Formula & Space group & System & Theory & Remark & Theoretical VBM–CBM gap [eV] & expt. \\
\hline
orthorhombic I & - & geometry optimized at the r²SCAN+rVV10 level & r2SCAN0 & - & 2.42 & band gap = 1.24 eV \\
In$_{2}$SrAs$_{2}$ & P6$_{3}$/mmc & - & PBE & - & 0.00 & - \\
AsI3 & R-3 & - & vdW-DF-cx & it relaxed far from the starting structure & 1.94 & band gap = 2.31 eV (90 K, indirect, optical absorption) \\
monoclinic MoO$_{2}$ & P2$_{1}$/c & - & HSE06 & - & 0.33 & - \\
NaCaB$_{5}$O$_{6}$(OH)$_{6}$·5H$_{2}$O & P$\bar{1}$ & - & B3LYP & - & 7.04 & - \\
Ta$_{2}$Sn$_{2}$O$_{7}$ & Fd$\bar{3}$m & - & HSE06 & - & 2.31 & - \\
CsCl-type TlBr & Pm-3m & on the r2SCAN+rVV10 structure & QSGW with the vertex & - & 3.52 & band gap = 2.68 eV (cubic, 298 K) \\
In$_{2}$BP$_{3}$O$_{12}$ & P6$_{3}$/m & r2SCAN-optimized structure & G₀W₀@r2SCAN, plus r2SCAN's shift by spin-orbit coupling & - & 7.50 & - \\
alpha-Ta$_{2}$SrO$_{6}$ & - & r2SCAN-optimized structure & HSE06 with spin-orbit coupling & - & 4.84 & band gap = 4.4 eV (orthorhombic) \\
zinc-blende AgI & - & - & HSE06 & - & 2.51 & band gap = 2.82 eV (sphalerite, 300 K, direct) \\
cattierite (CoS$_{2}$) & - & - & r2SCAN-L & - & 0.00 & band gap = 0 eV (a metal, no gap) \\
SrGa2S4 & Fddd & - & B3LYP & - & 4.25 & band gap = 4.4 eV (orthorhombic) \\
SnTl$_{2}$S$_{3}$ & C2/m & geometry optimized at the r²SCAN+rVV10 level & HSE06 & - & 1.40 & band gap = 1.44 eV (indirect) \\
tetragonal CsAuI3 perovskite & I4/mmm & - & HSE06 & - & 1.42 & optical gap = 1.31 eV (distorted perovskite, optical reflectivity) \\
SrZrO3 & Pnma & on the r2SCAN structure & HSE06 with spin-orbit coupling & - & 5.31 & - \\
Bi$_{4}$GeTe$_{7}$ & P$\bar{3}$m1 & - & HSE06+D3 & - & 0.73 & band gap = 0.22 eV (0 K, intrinsic conductivity against temperature) \\
SrSeO4 & P21/c & on the r2SCAN structure & r2SCANh & - & 5.65 & - \\
rhodochrosite (manganese(II) carbonate) & - & - & PBE0 & - & 6.25 & - \\
hexagonal Na3Sb & P63/mmc & on the r2SCAN+rVV10 structure & QSGW with the vertex & - & 1.62 & band gap = 1.1 eV (hexagonal, Na3As type, n-type) \\
Cr2SiO4 & Fddd & - & r2SCANh & - & 3.54 & - \\
ZrLa$_{2}$S$_{5}$ & Pnma & - & HSE06 & - & 1.85 & - \\
cubic Cr$_{2}$NiO$_{4}$ & - & - & PBE0 & - & 4.38 & optical gap = 1.8 eV (spinel, ceramic, 298 K, direct-transition plot, UV-Vis absorption) \\
β-Mo$_{2}$Bi$_{2}$O$_{9}$ & - & - & HSE06+D3 & D3 may have made this false & 3.76 & optical gap = 2.7 eV (direct transition assumed, diffuse reflectance Tauc plot) \\
cubic TaKO$_{3}$ & - & r2SCAN-optimized structure & DD-RSH-CAM with spin-orbit coupling & - & 4.44 & band gap = 3.57 eV (cubic perovskite, electroreflectance) \\
Sr2SnS3F2 & Pnma & on the r2SCAN structure & LC-ωPBE & - & 8.30 & Sr2SnS3F2 (orthorhombic): band gap = 3.06 eV \\
orpiment (As$_{2}$S$_{3}$) & - & - & r2SCANh & - & 2.97 & band gap = 2.7 eV (monoclinic alpha (orpiment), optical absorption) \\
LiGaS2 & Pna21 & on the r2SCAN structure & G₀W₀@PBE & - & 4.60 & band gap = 4.15 eV (orthorhombic Pna21, single crystal, optical absorption) \\
alunite (KAl$_{3}$S$_{2}$O$_{14}$H$_{6}$) & - & - & HSEsol & - & 7.80 & - \\
Mn$_{2}$BiO$_{5}$ & Pbam & - & AM05 & - & 0.69 & band gap = 1.2 eV (approximate value) \\
half-Heusler NiDySb & - & - & HSE06+D3 & 4f levels left out & 0.48 & band gap = 0.13 eV (quoted experiment) \\
marcasite-type RuSb2 & Pnnm & - & LAK & - & 0.25 & band gap = 0.29 eV (marcasite, single crystal, electrical resistivity) \\
chalcopyrite AlAgTe$_{2}$ & - & geometry optimized at the r²SCAN+rVV10 level & G₀W₀@r2SCAN & - & 2.34 & band gap = 2.27 eV (300 K, room-temperature measurement quoted from Tell et al.) \\